Computed values

When cubic lithium antimonide (+1.6% biaxial strain in the (001) plane) is calculated with PBEsol+D3(BJ), the calculated direct band gap is 2.663 eV. Experiment gives Li3Sb (Fm-3m) a smallest direct gap of 3.1 eV (film, optical). When cubic K2NaRhF6 (space group Fm-3m, No. 225) is calculated with GW (G0W0 from PBE), the calculated direct band gap is 5.856 eV. We ran PW91 on ZnSe (zinc(II) selenide) (+1.5% biaxial strain in the (001) plane) and found that its calculated direct band gap is 1.019 eV. Measurements on unstrained ZnSe (F-43m) find a band gap of 2.8 eV (0 K). When TlCl (space group Fm-3m) is calculated with HSE06@PBE, the calculated direct band gap is 3.064 eV. When TlCl (Pm-3m) is measured, the smallest direct gap is 3.42 eV. When beta-cristobalite silicon dioxide (space group I-42d, tetragonal) (-1% biaxial strain in the (001) plane) is calculated with HSE06@PBE, the calculated direct band gap is 7.684 eV. As measured, unstrained SiO2 (P42/mnm) has an optical gap of 8.75 eV (single crystal, 290 K, optical absorption threshold). We ran DFT (PBE) on tetragonal Zn$_{2}$SSe (space group P-4m2, tetragonal) and found that its calculated direct band gap is 1.419 eV. When trigonal GaIn$_{2}$P$_{3}$ (space group P3m1, trigonal) is calculated with HSE06 hybrid DFT, the calculated direct band gap is 1.443 eV. When MgZnSe2 (space group P3m1) (+2% biaxial strain in the (0001) plane) is calculated with DFT-LDA, the calculated direct band gap is 1.258 eV. We ran r2SCAN meta-GGA on InAl2NAs2 (space group I-4m2) (+2% biaxial strain in the (001) plane, other dimensions held) (remark: doubtful: the gap is so narrow that the bands may be crossed or inverted) and found that its calculated direct band gap is 0.090 eV. We ran DFT (PBEsol) on rhombohedral AlBNAs (space group R3m, rhombohedral) (at 2 GPa) (remark: doubtful: the gap is so narrow that the bands may be crossed or inverted) and found that its calculated direct band gap is 0.628 eV. We ran PBE0@PBE on sellaite (magnesium fluoride) and found that its calculated direct band gap is 10.14 eV. Experiment gives MgF2 (P42/mnm) a band gap of 12.4 eV (reflectance). When AlN (aluminum nitride) (+2.4% uniaxial strain along [1-100], other dimensions held) is calculated with GW (G0W0 from PBE), the calculated direct band gap is 5.634 eV. In experiments on unstrained AlN (wurtzite, P63mc), the band gap is 6.2 eV (298 K).